* half-Heusler NbIrGe: mBJ (remark: doubtful) hole mass (harmonic mean over directions) 0.685 m_e
* rock-salt NaF, (111)-plane biaxial strain: +1.5%: HSE06 calculated smallest direct gap 8.478 eV [measured: unstrained NaF (NaCl structure, Fm-3m): band gap = 11.6 eV]
* chalcopyrite ZnSiP2 [I-42d], at 2.5 GPa: r2SCAN change in volume -2.490 %
* HfNbAsP [P63mc], on the lattice of HfZrAsP: HSE06 calculated band gap 0.0 eV
* Cs2KMoBrF5 [I4mm, No. 107]: HSE06 highest zone-centre vibration of the computed cell 479.4 cm⁻¹
* B4N3P [P3m1, No. 156]: LDA formation energy -0.9 eV per atom
* Co2NiAl3 [P4/mmm, No. 123]: r2SCAN density 6.238 g/cm³, mean distance to the nearest neighbour 2.452 Å, lattice constant a 2.829 Å, lattice constant c 8.564 Å, mean distance from the Ni site to its 12 nearest neighbours 2.589 Å
* Bi2Sb2S3Te3 [R-3m, No. 166], +4.5% shear deformation between [1-100] and [0001]: r²SCAN+D3(BJ) mean distance to the nearest neighbour 2.886 Å, shortest distance from Te to its first shell of neighbours 2.948 Å, longest distance from Te to its first shell of neighbours 3.145 Å
* anatase-type SnO2: r2SCAN energy relative to the Pnma structure -84.78 meV/atom
* zinc-blende PbTe [F-43m]: LDA highest zone-centre vibration of the computed cell 108.7 cm⁻¹
* Pd: LDA volume 14 Å³ per atom [measured: volume = 14.71 Å³/atom (diffraction)]
* CaCu2SiS2Se2 [Fmm2]: PBEsol (remark: doubtful: it relaxed to a cell whose proportions differ from the given one's by over 8%) volume 21 Å³ per atom
* Cd5SSe4 [R3m]: HSE06 calculated smallest direct gap 1.511 eV
* IrCuAl2 [Cmme, No. 67]: WC (remark: doubtful: it includes the strain energy of another functional's geometry) formation energy -0.7 eV per atom
* MgPb2Ge2S5 [R3m, No. 160]: r2SCAN formation energy -0.6 eV per atom
* CIN [R3m]: rVV10 (remark: without LO-TO splitting) highest zone-center phonon frequency 2142 cm⁻¹ [measured: highest zone-centre phonon = 2172 cm⁻¹ (78 K, Raman)]